Fe8CoNi (P3m1)
functional: r²SCAN
ΔHf: 0.12 eV per atom

Mn2Pt3Au3 (Pmmm)
functional: PBEsol
atomic volume: 15.4 Å^3/atom

Cu2CdSnTe4 (I-42m), +3% uniaxial strain along [110]
functional: vdW-DF2
atomic volume: 34.8 Å^3/atom

Ti3Mo5 (Imm2)
functional: PET-OMAD-S (machine-learned potential)
remark: without LO-TO splitting
highest phonon wavenumber at q = 0 (without LO–TO splitting): 284 cm^-1

NbPd7 (Fm-3m), at 3 GPa
functional: LAK
calculated band gap: 0.00 eV

BeZnSeTe (P2221)
functional: r2SCAN+D3(BJ)
calculated band gap: 2.03 eV

In2Al3AsP4 (R3m)
functional: r²SCAN
atomic volume: 23.0 Å^3/atom

VNbMoMn (P42/mmc)
functional: PBEsol
ρ: 8.731 g/cc
average distance from each atom to its closest neighbor: 2.631 Å
a: 4.290 Å
lattice constant c: 6.093 Å
mean distance between the niobium site and the 8 closest atoms: 2.631 Å

Cd2WNbN4 (P-6m2), at 7.5 GPa
functional: PBEsol
optical reflectance for 589 nm light: 34.45 %
index of refraction at 589 nm: 3.460
optical constant k at λ = 589 nm: 1.106
index of refraction at 193 nm: 2.519
optical constant k at λ = 193 nm: 2.509

stibnite Sb2S3, +0.75% biaxial strain in the (100) plane
functional: r2SCAN+D3(BJ)
a: 11.37 Å
unit cell dimension b: 3.864 Å
lattice constant c: 11.23 Å
ρ: 4.572 g/cc
average distance from each atom to its closest neighbor: 2.504 Å
min. S–1NN distance: 2.465 Å
measured: Sb2S3 (Pnma): a = 11.314, b = 3.837, c = 11.234 Å (293 K, diffraction, on the paper's own axes); unstrained Sb2S3 (orthorhombic, Pnma): density 4.61 g/cm³ (single crystal, 293 K)

Co3GaVSe8 (R3m)
functional: PBEsol
ΔHf: -0.48 eV per atom

Ir3NiGa2 (P-3m1)
functional: PET-OMat-S (machine-learned potential)
ΔHf: -0.25 eV per atom

Sr2BaPBi (P4/mmm)
functional: PET-MAD-S 1.6 (machine-learned potential)
ΔHf: -1.09 eV per atom

Hf6PbAs2 (P3), on the lattice of Hf6GeAs2
functional: r²SCAN
calculated band gap: 0.00 eV

Mg5Zr4 (I4/mmm)
functional: EAM (force field)
lowest Γ-point phonon frequency excluding acoustic modes (imaginary reported as negative): 108.1 cm^-1

Hf3NbSe7Te (P3m1)
functional: r2SCAN+rVV10
atomic volume: 25.1 Å^3/atom